First-principles data

orthorhombic ZnGeN2 (space group Pna21), +0.75% biaxial strain in the (001) plane; r²SCAN; E(ε) − E(0) 1.618 meV atom⁻¹; mean in-plane stress σ$_∥$ (positive = tensile) 3.009 GPa
In$_2$AlGaSe$_4$ (space group P1); PET-OMat-S (machine-learned potential); heat of formation -0.59 eV atom⁻¹
1T-NbSe$_2$ (space group P$\bar{3}$m1), under 4 GPa; PBEsol+DMFT; maximum PM-phase persistent d-shell moment 0.158 μ_B; max. d-shell μ$_{inst}$ 1.710 μ_B; QP mass enhancement 1.114
Ti$_3$Cu$_2$ (space group I4/mmm), under 8 GPa; PET-OMAD-S (machine-learned potential); mean atomic volume 13.6 Å³/atom
InTiAl$_2$Sb$_4$ (space group I$\bar{4}$); GGA-PBEsol; softest optical mode frequency at q = 0 (negative if unstable) 41.04 1/cm
Nb$_3$VS$_{10}$ (space group Pm); evGW0@r²SCAN; computed energy band gap 1.17 eV
K2PtS2 (space group Cmc21), at 1 GPa; AM05; mean atomic volume 24.0 Å³/atom; vs lab value: K2PtS2 (Immm) at ambient pressure: volume = 23.82 Å³/atom (diffraction)
ZrAuIn (space group F-43m); GGA-PBEsol; mean atomic volume 22.1 Å³/atom